According to a learned potential, Reuss's bound at 300 K, on a structure that the potential relaxed and DFT didn't, orthorhombic Y2Os3Al7Si2 [Cmcm] has a Reuss-averaged bulk modulus B_R at 300 K (ML potential) of 136.2 GPa.
According to r2SCAN+rVV10, hexagonal CsNiI3 [P63/mmc] has a net magnetization of 0.00 μB/atom.
Measurements on TaS2 (phase not stated) find a formation enthalpy of -354 kJ/mol (298.15 K). At the vdW-DF-cx level, 1T-TaS2 [P-3m1] shows a formation energy per atom of -1.11 eV per atom.
At the r2SCAN+rVV10 level, monoclinic Cd7In2Te10 [C2] shows a hole effective mass in the lightest direction of 0.71 mₑ, a highest hole effective mass in any crystal direction of 0.75 mₑ, a m*_DOS,h of 2.25 mₑ, an energy separation to the next band at the valence band maximum of 0.00 eV, a minimum energy spacing between the highest and second-highest valence bands near the band edge of 0.00 eV and a depth of the highest opposite-spin valence state below the valence band maximum of 0.00 eV.
At the DFT-HSE06 level, sillimanite (Al2SiO5) [Pnma] shows an optical dielectric constant of 2.69, a lowest zone-center optical phonon frequency of 116 cm^-1 and a top of the phonon spectrum at Γ with the LO–TO correction applied of 1241 cm^-1.
Measurements on KV3Sb5 (P6/mmm) find a band gap of 0 eV (a metal, no gap). According to DFT-PBEsol, kagome metal KV3Sb5 (compare: mixture) has an electronic band gap from the PBE functional revised for solids (PBEsol) of 0.00 eV.
As measured, LaCuSi (P63/mmc) has a volume of 21.41 Å³/atom (diffraction). According to PBEsol, at 300 K with vibrations, hexagonal LaCuSi [P63/mmc] has an atomic volume at 300 K with phonon contributions (PBEsol) of 20.93 Å3/atom.
At the DFT-PBEsol level, Hf4ZnP [I422] shows a phonon-limited TCR at 300 K of 0.36 % per K.
According to PBEsol, at 300 K with vibrations, rhombohedral Th2CN [R-3m] has an atomic volume at 300 K with phonon contributions (PBEsol) of 18.01 Å3/atom.
At the r2SCAN with spin-orbit coupling level, trigonal BaIrGeH [P3m1] shows an average spin splitting at the Fermi level (r2SCAN) of 253 meV.
According to Boltzmann equation in PET-MAD, on a structure that the potential relaxed and DFT didn't, Cs2SiP2 [Ibam] (temperature: 300) has a mean LTC at 300 K (phonon Boltzmann equation, machine-learned force field) of 1.95 W m⁻¹ K⁻¹, a lattice thermal conductivity along the most conductive direction at 300 K from the Boltzmann transport equation with a machine-learned potential of 4.66 W m⁻¹ K⁻¹, a lowest directional lattice thermal conductivity at 300 K from the Boltzmann transport equation with a machine-learning interatomic potential of 0.44 W m⁻¹ K⁻¹, a max-to-min anisotropy ratio of the phonon thermal conductivity at 300 K from BTE calculations with a machine-learned force field of 10.60, an average isotopically pure lattice thermal conductivity at 300 K (BTE, machine-learning potential) of 1.96 W m⁻¹ K⁻¹ and an average phonon linewidth-to-frequency ratio at 300 K from the Boltzmann transport equation with a machine-learned interatomic potential of 2.7 %.
At the DFT-r2SCAN level, tetragonal TiZnSi [P4/nmm] shows a D_calc of 5.39 g/cm^3, a decomposition energy (negative if stable) of 113 meV atom⁻¹, a cohesive energy per atom of 4.03 eV per atom and a DOS at the Fermi level of 0.32 per eV per atom.
According to r2SCAN+rVV10 with independent particles and HSE06's gap, at long wavelengths, ZnP5S3 [P-1] (gap: HSE06, wavelength: 589, thickness: 500) has an independent-particle refractive index in the long-wavelength limit of 2.83 and a long-wavelength birefringence in the independent-particle approximation of 0.568.
According to r2SCAN+rVV10, CsTlTe [P3m1] has an average volume per atom of 44.2 Å3/atom.
According to DFT-r2SCAN, orthorhombic Na2SeO4 [Fddd] (temperature: 300) has a largest eigenvalue of κ_lat (r2SCAN, phonon BTE, T = 300 K) of 2.04 W m⁻¹ K⁻¹, a lattice contribution to the thermal conductivity along the least conducting axis at 300 K, calculated by solving the BTE with the r²SCAN functional of 1.55 W m⁻¹ K⁻¹, a ratio of largest to smallest principal lattice thermal conductivity at 300 K from the phonon Boltzmann equation at the r²SCAN level of 1.32, a Tr(κ_L)/3 of the isotopically pure material at 300 K (BTE, r2SCAN functional) of 1.74 W m⁻¹ K⁻¹, a mean fractional phonon linewidth ⟨Γ/ω⟩ at T = 300 K from r²SCAN of 5.7 % and a relative coherence contribution to the lattice thermal conductivity at 300 K (r2SCAN) of 22 %.
According to DFT-HSE06, trigonal ThHgAsP [P3m1] has a static dielectric constant κ of 29.1.